monoclinic As2O3: calculated and measured properties

Volume
- calculated, r²SCAN: 17.14 Å³/atom
- calculated, the learned potential PET-MAD, at its own relaxed structure and not DFT's: 17.81 Å³/atom
- lab: 15.74 Å³/atom (diffraction)
- lab: 15.41 Å³/atom (diffraction)
- lab: 16.56 Å³/atom (diffraction)
- lab: 16.25 Å³/atom (100 K, diffraction)

Formation energy
- calculated, the learned potential PET-MAD, at its own relaxed structure and not DFT's: -1.245 eV/atom
- calculated, r²SCAN: -1.264 eV/atom
- lab: -654.8 kJ/mol, or -1.357 eV/atom (formation enthalpy, claudetite (monoclinic))
- lab: -639.7 kJ/mol, or -1.3261 eV/atom (formation enthalpy, monoclinic, 298 K)
- lab: -313 kcal/mol for As4O6, or -1.36 eV/atom (formation enthalpy, monoclinic, 298 K)

Density
- calculated, r²SCAN: 3.83 g/cm³
- lab: 4020 kg/m³, or 4.02 g/cm³ (monoclinic (claudetite II))

Band gap
- calculated, HSE: 4.70 eV
- calculated, r²SCAN: 3.91 eV
- lab: 4.0 eV (monoclinic)

Cohesive energy
- calculated, r²SCAN: 4.12 eV/atom
- lab: 4.1007 eV per atom (claudetite, 0 K)